Computed values

DFT-PBEsol predicts that In₂Se (space group I4/mmm) has an atomic volume of 30.5 Å³ per atom.
revPBE gives Lu₃Sc₅Te (space group P-62m) a D(E) averaged from about 0.2 eV below to about 0.2 eV above E_F of 1.125 states/eV per atom.
DFT-PBE predicts that AuBr₃Cs (space group C2/m) has an average distance from the Cs site to its 9 nearest neighbors of 4.043 angstrom.
DFT-PBEsol predicts that LiO₅TiW (space group Amm2) (uniaxial strain ε = +1.5% along [001]) has a strain energy of 0.792 meV atom⁻¹ and a σ_uniaxial (tensile > 0) of 1.849 GPa.
DFT-PBEsol predicts that Ru7Rh3 (space group P-6m2) (+1.5% shear strain between [1-100] and [0001]) has a D(E) averaged from about 0.2 eV below to about 0.2 eV above E_F of 0.975 states/eV per atom, a strain energy of 1.345 meV atom⁻¹ and a shear stress τ of 2.134 GPa.
DFT (LDA) gives Ga₃STe₂ (space group P-3m1) (remark: doubtful) a D(E) averaged from about 0.2 eV below to about 0.2 eV above E_F of 0.403 states/eV per atom.
DFT-PBEsol gives CO₂ (space group Ima2) a computed band gap of 7.01 eV.
DFT-PBEsol gives P₂Se₅ (space group Fdd2) a ΔH_f of 0.13 eV atom⁻¹.
DFT-PBE gives Ti2Ge2TeO (space group P4mm) (remark: doubtful) a D(E) averaged from about 0.2 eV below to about 0.2 eV above E_F of 0.243 states/eV per atom.
DFT-PBEsol predicts that vacancy-ordered double perovskite K2TiCl6 (space group Fm-3m) has a unit cell dimension a of 9.716 angstrom, a density ρ of 2.453 g/cm3, an average distance from each atom to its closest neighbor of 2.578 angstrom, a shortest Ti nearest-neighbour distance of 2.333 angstrom and a longest Ti bond length in the first coordination shell of 2.333 angstrom. In the lab, it shows a = 9.78 Å (cubic) and a density of 2.4 g/cm³ (298 K).
PBE+D3(BJ) predicts that AlPS₂Te₂ (space group C2) (+3% biaxial (001) strain at constant perpendicular cell length) (remark: without LO-TO splitting) has a highest Γ-point phonon frequency of 510 cm⁻¹.
GW (G₀W₀@PBE) gives cubic Li₃Sb (in the Li₃Bi lattice) a computed smallest valence-to-conduction band gap at the same k-point of 2.577 eV. Experimentally, Li3Sb (Fm-3m) has a smallest direct gap of 3.1 eV (film, optical).
SevenNet-l3i5 (machine-learned potential) gives Al₅CoTiW (space group P4/mmm) a second-order elastic constant C11 of 170.8 GPa, a second-order elastic constant C12 of 177.4 GPa, a second-order elastic constant C13 of 98.04 GPa, a second-order elastic constant C33 of 199.3 GPa and a second-order elastic constant C44 of 56.26 GPa.
optB88-vdW gives awaruite (FeNi₃) a D(E) averaged from about 0.2 eV below to about 0.2 eV above E_F of 0.746 states/eV per atom, a Fermi velocity averaged over the Fermi surface of 3.230 10⁵ m/s, a spin polarisation of the electronic states near the Fermi level of -60.01 % and a maximum site-projected spin moment of 2.911 μ_B. Experimentally, FeNi3 (Pm-3m) has an ordered moment of 3 μB (for Fe, ordered alloy, approximate value, neutron scattering).
EAM (force field) predicts that body-centered cubic V (P = 5 GPa) has an atomic volume of 13.5 Å³ per atom. As measured, V (Im-3m) at ambient pressure has a volume of 13.86 Å³/atom (diffraction).
DFT (LDA) gives GaGe₂SbTe₅ (space group P3m1) a ΔH_f of -0.11 eV atom⁻¹.
PBE+D3(BJ) predicts that ReS₄Zr (space group P-6m2) (biaxially strained by -1% in the (0001) plane) has an atomic volume of 19.0 Å³ per atom.
vdW-DF2 gives Cd₄MgS₆Zn (space group P3m1) (biaxially strained by +2.4% in the (10-10) plane) a harmonic mean of the directional hole effective masses of 0.474 m_0.
DFT-PBE gives Cs₂I₆InLi (space group P4/mmm) (remark: doubtful) a D(E) averaged from about 0.2 eV below to about 0.2 eV above E_F of 0.227 states/eV per atom.
r²SCAN+rVV10 predicts that CdCl2-type Cl₂Co (space group R-3m) (uniaxial strain ε = -0.8% along [11-20]) has a maximum site-projected spin moment of 2.615 μ_B. In the lab, unstrained Cl2Co (R-3m) shows an ordered moment of 3 μB (for Co, neutron diffraction).
DFT-PBEsol gives ZrGe3Si2N8 (space group C2) an average distance from the Zr site to its 4 nearest neighbors of 2.035 angstrom.
DFT-PBE predicts that PbPt2S2Te (space group P-4m2) (+1.6% biaxial strain in the (100) plane) has a c lattice constant of 23.36 angstrom, a density ρ of 8.487 g/cm3, an average distance from each atom to its closest neighbor of 2.487 angstrom, a shortest Te nearest-neighbour distance of 2.575 angstrom, a longest Te bond length in the first coordination shell of 2.579 angstrom and an ε_⊥ (normal to the (100) plane) of -0.717 %.
DFT-PBE predicts that MnFe2Pd3Ni6 (space group Pmm2) (remark: doubtful: it includes the strain energy of another functional's geometry) has a ΔH_f of -0.07 eV atom⁻¹.
GW (G₀W₀@PBE) gives AsGa₃P₂ (space group P3m1) a computed smallest valence-to-conduction band gap at the same k-point of 1.805 eV.
PET-OMAD-S (machine-learned potential) predicts that BaHf₂O₆Sr (space group P4/mmm) (biaxially strained by +0.8% in the (110) plane) has a strain energy of 1.778 meV atom⁻¹ and a mean biaxial stress (tension positive) of 2.506 GPa.
PET-OMat-S (machine-learned potential) predicts that Cu₂HfMgSe₄ (space group P-3m1) has a ΔH_f of -0.58 eV atom⁻¹.
DFT-PBEsol predicts that MoO₉W₂ (space group P-3m1) has a computed smallest valence-to-conduction band gap at the same k-point of 0.486 eV.
DFT-PBE predicts that Na2Li2TeSe3 (space group P3m1) (at 0.5 GPa) has a unit cell dimension a of 4.531 angstrom, a c lattice constant of 10.80 angstrom, a density ρ of 3.671 g/cm3 and an average distance from each atom to its closest neighbor of 2.738 angstrom.
rev-vdW-DF2 predicts that CGeNbSi (space group P3m1) (in the TiGeCSi lattice) has a D(E) averaged from about 0.2 eV below to about 0.2 eV above E_F of 0.335 states/eV per atom and a Fermi velocity averaged over the Fermi surface of 6.027 10⁵ m/s.
DFT-PBEsol gives AlMn₂Zn (space group P4/mmm) (uniaxial strain ε = +1.6% along [001]) a magnetization M of 1.26 μB/atom.
mBJ gives Zn2SiO4 (space group I-42d) (-0.75% biaxial strain in the (001) plane) (remark: doubtful) a harmonic mean of the directional hole effective masses of 3.594 m_0.
DFT (LDA) predicts that CSi₇ (space group P3m1) (P = 3 GPa) has a D(E) averaged from about 0.2 eV below to about 0.2 eV above E_F of 0.106 states/eV per atom.